CdCuPF (P-6m2, No. 187)
functional: LDA
V/N: 16.8 Å³/atom

Ba2CaWO6 (I4/m), +1.2% biaxial strain in the (110) plane
functional: PET-OMAD-S (machine-learned potential)
strain energy per atom: 3.183 meV/atom
mean biaxial stress (tension positive): 2.828 GPa

CaCuSe2 (P4/mmm)
functional: SevenNet-0 (machine-learned potential)
bulk modulus K: 49 GPa

TaWCo₆ (Fm-3m, No. 225)
functional: MACE-MPA-0 (machine-learned potential)
lowest q = 0 optical phonon frequency ν_opt (minus sign if imaginary): 73.35 cm-1

ordered Cd₀.₅Hg₀.₅S (R3m, No. 160), +1% uniaxial strain parallel to [11-20]
functional: Stillinger-Weber (force field)
remark: without LO-TO splitting
maximum zone-center phonon frequency (no LO-TO splitting): 369 cm-1

α-SrSi₂, (111) biaxial strain, ε = -1.5%
functional: PET-OMat-S (machine-learned potential)
strain energy per atom: 4.377 meV/atom
mean biaxial stress (tension positive): -2.000 GPa

CsBaClBr₂ (P4/mmm, No. 123), cell parameters taken from CsPbClBr₂
functional: HSE06
calculated band gap E_g: 5.55 eV

ZrSn₃S₈ (R-3m, No. 166), (0001) biaxial strain, ε = +3%
functional: PET-OMAD-S+D3(BJ) (machine-learned potential)
V/N: 22.8 Å³/atom

alpha-quartz SiO2 (P3221), at 20 GPa
functional: GLLB-SC
electron band mass: 0.49 m0
measured: SiO2 (amorphous): electron mass = 0.5 m_e (film, tunnelling effective mass, thermally grown thin oxide, Fowler-Nordheim tunnelling)

TaTiC₂ (P4/mmm, No. 123), 15 GPa
functional: LDA+SOC
density of states N(E) averaged over approximately E_F ± 0.2 eV: 0.291 states/eV per atom
⟨v_F⟩: 6.939 10⁵ m/s

ordered Mg₀.₂Zn₀.₈O (C2/m, No. 12), (001) biaxial strain, ε = -0.5%
functional: r²SCAN0
calculated direct band gap: 4.811 eV
measured: Mg0.2Zn0.8O (alloy, Fm-3m): smallest direct gap = 4.73 eV (film, abstract says band gap)

Ga2AlN3 (P-3m1)
functional: PBE
G_H: 154.7 GPa
E_VRH: 377.2 GPa
elastic stiffness constant C11: 487.1 GPa
elastic stiffness constant C12: 116.1 GPa
elastic stiffness constant C13: 68.71 GPa

YSc₂In₂N₅ (I4/mmm, No. 139)
functional: HSE06
remark: doubtful: it includes the strain energy of another functional's geometry
relative energy vs. I4mm ordering: -10.38 meV/atom

CdCuAl₄O₈ (F-43m, No. 216)
functional: r²SCAN
net magnetization: 0.07 Bohr magnetons per atom

CsPt₂S₃ (R-3m, No. 166)
functional: BLYP
V/N: 28.1 Å³/atom

Pb₂BiVO₆ (P4/mmm, No. 123), 12 GPa
functional: PBEsol
remark: not the ground state; doubtful
DOS(E_F): 0.416 states/eV per atom

ordered MoSe₁.₇₅S₀.₂₅, 2D form, biaxial in-plane strain ε = -1%
functional: PW91
calculated band gap E_g: 1.57 eV

NbN (P63mc)
functional: PBE
density of states N(E) averaged over approximately E_F ± 0.2 eV: 0.291 states/eV per atom
⟨v_F⟩: 3.116 10⁵ m/s

V₆PdSi (Pm-3, No. 200)
functional: MACE-MPA-0 (machine-learned potential)
lowest q = 0 optical phonon frequency ν_opt (minus sign if imaginary): 112.1 cm-1

ordered Sn₀.₂₅Si₀.₇₅O₂ (C2, No. 5)
functional: PBE
reciprocal of the direction-averaged inverse hole effective mass: 3.135 m0

AuBi (P4/mmm, No. 123)
functional: PBEsol
density: 14.70 g/cm^3
mean distance to the closest neighbouring atom: 3.100 angstrom
unit-cell edge length a: 3.599 angstrom
unit-cell parameter c: 3.541 angstrom
mean distance d_avg of the 12 nearest atoms from the Au site: 3.257 angstrom

Ba₂Ag₂PAs (P-6m2, No. 187)
functional: PBEsol
E_form: -0.79 eV atom⁻¹

K2Ni3SbO8 (R-3m)
functional: PBEsol
density of states N(E) averaged over approximately E_F ± 0.4 eV: 0.438 states/eV per atom
degree of spin polarisation around E_F: 70.55 %
maximum local spin moment: 0.691 Bohr magnetons

NaLiTa₂O₆ (Pmm2, No. 25)
functional: SevenNet-0 (machine-learned potential)
bulk modulus K: 154 GPa

Ba₄HgCdSn₂ (R-3m, No. 166)
functional: LDA
remark: doubtful: it includes the strain energy of another functional's geometry
E_form: -0.58 eV atom⁻¹

Ag₅CuSn₂ (Pm, No. 6), +0.5% uniaxial strain parallel to [100]
functional: PBE
calculated band gap E_g: 0.00 eV

Mg₅ZnO₆ (C2/m, No. 12)
functional: HSE06@PBE
calculated band gap E_g: 5.60 eV

CaCu₂Ge₂ (I4/mmm, No. 139)
functional: PBEsol
ρλ along the c-axis: 9.317 10⁻¹⁶ Ω m²

SnHf₃O₈ (P3m1, No. 156), (0001) biaxial strain, ε = -0.8%
functional: LDA
V/N: 28.9 Å³/atom

α-MgCl₂, 4 GPa
functional: HSE06@PBE
calculated band gap E_g: 7.14 eV
measured: MgCl2 (R-3m) at ambient pressure: band gap = 7.5 eV (estimated from Cl K X-ray emission and absorption spectra)

BaTi₂HfO₆ (R32, No. 155)
functional: SevenNet-l3i5 (machine-learned potential)
remark: without LO-TO splitting
maximum zone-center phonon frequency (no LO-TO splitting): 559 cm-1

chalcopyrite CuInS₂, +0.75% uniaxial strain parallel to [110]
functional: PBEsol
mean transverse normal strain: -0.252 %